Simulation summary

Q: What does PBEsol give for the (001) surface of Ca2FeN2 in C2/m (22.5 Å film) (remark: not the ground state)?
A: The magnetic moment per atom is 0.39 μB/atom.

Task: estimate the PBEsol result for cubic Ti-Fe-Ir compound Ti₂FeIr in Fm-3m.
Answer: D(E) averaged from about 0.4 eV below to about 0.4 eV above EF 0.697 states/eV per atom, spin polarization P close to the Fermi level 43.36 % and highest spin moment of any atom 1.154 μB

Task: estimate the r2SCAN result for Ge_As in tetragonal MnPd₅As (manganese palladium arsenide) in P4/mmm (1 in every 4 substituted).
Answer: D(E) averaged from about 0.4 eV below to about 0.4 eV above EF 0.333 states/eV per atom, spin polarization P close to the Fermi level 20.53 %, net spin magnetic moment per cell 18.07 μB and highest spin moment of any atom 4.331 μB

Q: What does PBEsol give for IrPdCo2Si2 in P4mm?
A: The V/N is 12.2 Å³/atom.

Q: What does HLE17 give for tetragonal ordered CsCl₀.₇₅Br₀.₂₅ in I4/mmm (remark: doubtful)?
A: The mh* (harmonic average over directions) is 2.473 m0.

Q: What does r2SCAN give for a thin (010)-oriented layer of MoPt₂Si₂Ge (thickness ≈ 9 Å, indices referred to the ordered cell, Ni substituted for the outermost Si)?
A: The E_vac − EF is 4.70 eV.

Task: estimate the HSE03 result for a neutral Co-on-Ga antisite in SrCo2Ga2 in I4/mmm (25-atom cell).
Answer: D(E) averaged from about 0.4 eV below to about 0.4 eV above EF 0.378 states/eV per atom, spin polarization P close to the Fermi level 3.98 %, net spin magnetic moment per cell 17.91 μB and highest spin moment of any atom 1.924 μB

Q: What does r²SCAN+rVV10 give for V4CrMn in P4/mmm?
A: The calculated VBM–CBM gap is 0.00 eV.

Task: estimate the N12 result for a (110)-oriented surface of tetragonal Hf-Pd-Cu compound Hf₄PdCu in P4/mmm (thickness t = 9.0 Å).
Answer: E_vac − EF 3.52 eV

Q: What does r2SCAN give for delafossite AgAlO2 in R-3m?
A: The calculated largest Eg near the Fermi energy is 1.865 eV and the calculated E_gap (HOMO-LUMO) is 1.865 eV.
Experiment gives it a band gap of 3.2 eV (3-layer polytype, powder, diffuse reflectance).

Task: estimate the HSE06 result for a (10-10)-oriented surface of hexagonal Ni₆Ge₂Si in P-62m (thickness t = 16.7 Å) (remark: doubtful: it includes the strain energy of another functional's geometry).
Answer: surface energy γ 1.94 J m-2

Task: estimate the HSE06 result for a (10-10) film of Sc3Pt2Ga3 (about 12 Å thick (on the ordered crystal's own axes), with Ni for the outermost Pt).
Answer: calculated VBM–CBM gap 0.00 eV

Q: What does HSE06 give for In_Pb in cubic lead disulfide (PbS₂) in Pa-3 (1 in every 16 substituted)?
A: The calculated largest Eg near the Fermi energy is 0.539 eV and the calculated E_gap (HOMO-LUMO) is 0.000 eV.

Task: estimate the SOGGA result for Ru substituting for Ir (site 1 of 2) in NbWIr3Co3 in Amm2 (1 in 12).
Answer: D(E) averaged from about 0.4 eV below to about 0.4 eV above EF 0.782 states/eV per atom, spin polarization P close to the Fermi level -1.93 %, net spin magnetic moment per cell 2.13 μB and highest spin moment of any atom 0.397 μB

Q: What does r2SCAN give for Be_Si in FeSi-type cobalt monosilicide (6.25% Be substitution)?
A: The lattice constant a is 4.377 angstrom, the ⟨dNN⟩ (dopant site, 13-fold coordination) is 2.502 angstrom and the change in average atomic volume is -0.386 %.

Q: What does r2SCAN give for the (001) surface of WMo4Ge10 in Fmmm (11.7 Å film)?
A: The calculated VBM–CBM gap is 0.00 eV.